Computed values

With GGA-PBE, we obtain for MoReTe4 [P-6m2] (remark: doubtful: it includes the strain energy of another functional's geometry) a formation energy from the elements of -0.04 eV atom⁻¹.

Calculations on RhPtCu3Al10 [Pm] with GGA-PBEsol yield a lattice parameter a of 5.041 Å, a lattice parameter b of 4.250 Å, a cell length c of 11.65 Å, a density ρ of 5.126 g/cm3, a mean nearest-neighbor separation of 2.508 Å and an angle β between the conventional lattice vectors a and c of 100.2 °.

With r²SCAN, we obtain for Pd3NiGeSi3 [Pm] an electronic density of states near the Fermi level (within about 0.2 eV) of 0.270 states/eV per atom.

With MEAM (force field), we obtain for Co3Fe [C2/m] (+2.4% (001) biaxial strain) a strain energy of 9.457 meV per atom and a mean in-plane stress σ_∥ (positive = tensile) of 5.209 GPa.

Calculations on WMoN2 [C2/m] (+1% uniaxial strain along [010], other dimensions held) with revPBE yield a calculated electronic band gap of 0.00 eV.

Calculations on RbFe2Bi2 [I4/mmm] (↑↓↑↓ spin stacking of (001) planes) with GGA-PBEsol yield a lattice parameter a of 3.558 Å, a cell length c of 19.27 Å, a density ρ of 8.373 g/cm3 and a mean nearest-neighbor separation of 2.800 Å.

Calculations on Ta3Nb2C5 [C2/m] with PET-OMat-S (machine-learned potential) yield a VRH shear modulus G of 174.6 GPa, a modulus of elasticity (Hill average) of 439.1 GPa, a ν (Hill average) of 0.258, an isotropic aggregate V_P of 6.797 km s⁻¹, an isotropic aggregate V_S of 3.884 km s⁻¹ and a Debye characteristic temperature from elastic data of 572.3 K.

Calculations on TaNbN2 [Pmm2] (50% unlike-species pairs, Pmm2 ordering) with GGA-PBE yield a volume of 10.9 A^3/atom.

With WC, we obtain for KNaGeAs2 [Ima2] (-1.5% biaxial strain in the (001) plane) a strain energy of 1.940 meV per atom and a mean in-plane stress σ_∥ (positive = tensile) of -0.797 GPa.

With GGA-PBEsol, we obtain for TiTaAlC [P-3m1] (17% unlike-species pairs, P-3m1 ordering) a density ρ of 8.010 g/cm3, a mean nearest-neighbor separation of 2.307 Å, a lattice parameter a of 3.049 Å and a cell length c of 27.59 Å.

With GGA-PBEsol, we obtain for Mg3Zn5O8 [P3m1] (P3m1 order with 25% unlike pairs) a density ρ of 4.633 g/cm3, a mean nearest-neighbor separation of 1.971 Å, a lattice parameter a of 3.254 Å and a cell length c of 20.63 Å.

With GGA-PBE, we obtain for CsI [Fm-3m] (-1.5% (001) biaxial strain) a volume of 59.1 A^3/atom. In experiments on unstrained CsI (Pm-3m), the volume is 47.62 Å³/atom (diffraction).

Calculations on BaCaMg4As4 [P2/m] (ε_biax = -2.4% in the (001) plane, all other strains zero) with HSE06@PBE yield a calculated electronic band gap of 1.61 eV.

Calculations on Be3ZnS2Te2 [R3m] with GGA-PBE yield a lattice parameter a of 3.842 Å, a cell length c of 37.51 Å, a density ρ of 4.276 g/cm3 and a mean nearest-neighbor separation of 2.286 Å.

With r²SCAN, we obtain for Ag2BiO3 [Pc] ([100], [010] shear strain component = +3.38%) a hole effective mass (harmonic mean over directions) of 1.228 m_0, a strain energy of 1.058 meV per atom and a shear stress τ of 0.659 GPa.

With GGA-PBEsol, we obtain for edgarbaileyite (Hg6Si2O7) (ε_[010] = -1%, uniaxial) a volume of 16.8 A^3/atom. Experimentally, unstrained Hg6Si2O7 (C2/m) has a volume of 16.74 Å³/atom (diffraction).

With GGA-PBE, we obtain for zinc-blende HgSe [F-43m] (remark: doubtful: it includes the strain energy of another functional's geometry) a formation energy from the elements of -0.19 eV atom⁻¹. In the lab, HgSe (F-43m) shows a formation enthalpy of -58 kJ/mol (α, 298 K, average of high-temperature measurements, third law vapour pressure).

With GGA-PBE, we obtain for a freestanding sheet of TiSnSe4 (ε_biax = -1.6% in plane) a strain energy of 5.422 meV per atom and an average in-plane stress (tensile positive) of -1.237 N/m.

With rVV10, we obtain for SnO [Pnma] a volume of 19.8 A^3/atom. When SnO (P4/nmm) is measured, the volume is 17.46 Å³/atom (diffraction).

With SevenNet-0 (machine-learned potential), we obtain for SnGeSi2O8 [C2] a volume of 16.3 A^3/atom.

With r²SCAN, we obtain for Sn4Si4C5Ge3 [Pm] a lattice parameter a of 6.364 Å, a lattice parameter b of 3.532 Å, a cell length c of 12.09 Å, a density ρ of 5.287 g/cm3, a mean nearest-neighbor separation of 2.080 Å and an angle β between the conventional lattice vectors a and c of 90.01 °.

Calculations on WMo2C3 [P-6m2] with SevenNet-l3i5 (machine-learned potential) yield a min. optical phonon freq. at Γ (imag. as negative) of 71.25 cm^-1.

With GGA-PBE, we obtain for B2 NiGa a volume of 12.4 A^3/atom. In experiments on it, the volume is 12.02 Å³/atom (diffraction).

Calculations on SrZrFe4 [F-43m] (ferromagnetic) with GGA-PBE yield a largest local magnetic moment (spin contribution) of 2.100 μ_B.